| formula | space group | theory | remark | ΔHf [eV per atom] | experiment |
|---|---|---|---|---|---|
| orthorhombic Ag2PdO2 | Immm | r2SCAN | - | -0.3 | - |
| γ-CsPbI3 | Pnma | rVV10 | it relaxed far from the starting structure | -1.0 | formation enthalpy -538.9 kJ/mol (solution calorimetry in DMSO) |
| stannite-type Cu2CdSnSe4 | - | HSE06 | - | -0.5 | - |
| hexagonal Pr3Ga3Ge2O10S3 | P-62c | optB88-vdW | - | -2.3 | - |
| tetragonal Na2MnGe2Se6 | I4/mcm | AM05 | - | -0.5 | - |
| monoclinic Sb2O5 | C2/c | optB88-vdW | - | -1.4 | formation enthalpy -971.9 kJ/mol (298 K, Barin thermochemical tables) |
| marcasite-type RuP2 | Pnnm | MS2 | - | -0.6 | - |
| tetragonal Cr5B3 | I4/mcm | revPBE+D3 | - | -0.5 | formation enthalpy -0.3225 eV/atom (tetragonal, 298 K) |
| orthorhombic NaFeO2 | Pna2_1 | r²SCAN0 | - | -2.0 | formation enthalpy -698.3 kJ/mol, or -1.809 eV/atom (orthorhombic, 298 K) |
| monoclinic Cu2SnS3 | - | PBEsol | - | -0.4 | formation enthalpy -263.8 kJ/mol (powder, measured enthalpy of 2CuS + SnS reaction) |
| monoclinic KInS2 | C2/c | PBEsol | - | -1.0 | - |
| zinc-blende BP | F-43m | r²SCAN+D4 | - | -0.5 | formation enthalpy -27.6 kcal/mol (cubic, 298 K) |
| 1T-ZrS2 | P-3m1 | PBE | - | -1.6 | formation enthalpy -577.4 kJ/mol (hexagonal, 298 K) |
| tetragonal Cd3P2 | - | PBE+D3 | - | 0.0 | formation enthalpy -27.4 kcal/mol (298 K) |
| cubic Ce3Pd3Bi4 | I-43d | r2SCAN | - | -0.9 | - |
| hauerite (MnS2) | Pa-3 | RPBE | - | -0.3 | formation enthalpy -223.9 kJ/mol, or -0.7735 eV/atom (298 K) |
| cubic Ba2YTaO6 | Fm-3m | BLYP | - | -3.3 | - |
| low-temperature GeS2 | Fdd2 | PBEsol | - | -0.3 | GeS2 (P21/c): formation enthalpy -0.431 eV per atom (at 298 K, by fluorine bomb calorimetry) |
| β-K3AlF6 | I4/m | MS2 | - | -3.2 | K3AlF6 (I41/a): formation enthalpy -3330 kJ/mol (298 K, thermochemical tables) |
| rhombohedral Bi2Te3 | - | rev-vdW-DF2 | - | -0.2 | formation enthalpy -77.4 kJ/mol (298 K) |
| tetragonal NiTa2O6 | P4_2/mnm | r²SCAN0 | - | -2.9 | - |
| rhombohedral KBO2 | R-3c | PET-OMat (a learned potential that was trained on PBE), at its own relaxed structure and not DFT's | - | -2.3 | formation enthalpy -994.96 kJ/mol (298 K) |
| rock-salt SrO | - | RPBE | - | -2.5 | formation enthalpy -141.1 kcal/mol (NaCl type) |
| orthorhombic RhGe | Pnma | HSE06 | - | -0.7 | formation enthalpy -110 kJ/mol (by direct synthesis calorimetry) |
| tetragonal Rb2Cu2TiS4 | P4_2/mcm | rVV10 | - | -1.1 | - |
| Pb3O4 | P42/mbc | optB86b-vdW | - | -1.1 | formation enthalpy -734.7 kJ/mol, or -1.088 eV/atom (tetragonal, 298 K) |
| γ′-Ni3Al | Pm-3m | rVV10 | - | -0.4 | formation enthalpy -160 kJ/mol (give or take 0.017, at room temperature, by solution calorimetry) |
| tetragonal MnGeP2 | I-42d | vdW-DF2 | - | -0.2 | - |
| BaGa4Se7 | Pc | PBE0 | - | -1.0 | - |
| NiAs-type PtSn | P63/mmc | B3LYP | - | -0.6 | formation enthalpy -117.2 kJ/mol, or -0.6071 eV/atom (298 K, direct calorimetry) |
| orthorhombic Fe2TiO4 | Imma | LDA | - | -2.0 | Fe2TiO4 (ulvospinel, Fd-3m): formation enthalpy -1488.5 kJ/mol (298 K) |
| skutterudite CoAs3 | Im-3 | r2SCAN | - | -0.3 | - |